First-principles data

1. AgP2 (space group P21/c, no. 14): r2SCANh formation energy -0.06 eV/atom; vs experimental value: formation enthalpy = -44.8 kJ/mol, or -0.155 eV/atom (298 K, relative to white phosphorus)
2. D03 Mg3Tb: GGA-PBE (remark: 4f moments left out) net magnetic moment 0.00 μB/atom
3. TaTiZrB6 (space group P63/mmc, no. 194): r²SCAN net magnetic moment 0.00 μB/atom
4. CuSr2O2I (space group R-3m, no. 166): DD-r2SCANH with spin-orbit coupling excess of the least direct gap over the band gap by DD-r2SCANH 0.34 eV
5. W2CsO6 (space group Imma, no. 74): r2SCAN+U net magnetic moment 0.11 μB/atom
6. TiSe (space group Pm-3m): GGA-PBE volume 16.4 Å³/atom; vs experimental value: TiSe (P63/mmc): volume = 17.06 Å³/atom (diffraction)
7. BeBrF (space group Cmc21, no. 36): r2SCAN+rVV10 formation energy -2.32 eV/atom
8. TiNi4Si (space group Cmmm): r²SCAN bulk modulus 208 GPa
9. CoGe(BO3)2 (space group R-3): r2SCAN+U (remark: the magnetic order is undecided) net magnetic moment 0.30 μB/atom
10. Sn2P2S6 (space group P1, no. 1): r2SCAN+rVV10 net magnetic moment 0.00 μB/atom
11. CrCo2LiS4 (space group R-3m, no. 166): r²SCAN formation energy -0.86 eV/atom
12. Na2C2O4 (space group P21/c): r²SCAN density 2.39 g/cm³, energy above competing phases 13 meV/atom, cohesive energy 5.24 eV/atom
13. SnS2 (space group I-4, no. 82): r²SCAN volume 41.7 Å³/atom
14. Zr2RhIrSn2 (space group P-4m2): r²SCAN formation energy -0.81 eV/atom
15. spinel Cr2MgO4: r2SCANh band gap by r2SCANh 4.18 eV, excess of the least direct gap over the band gap by r2SCANh 0.00 eV; vs experimental value: Cr2MgO4 (Fd-3m): band gap = 3.47 eV (nanostructure, UV-vis absorbance)
16. Li12O7 (space group Pmmm, no. 47): HSE computed band gap 5.70 eV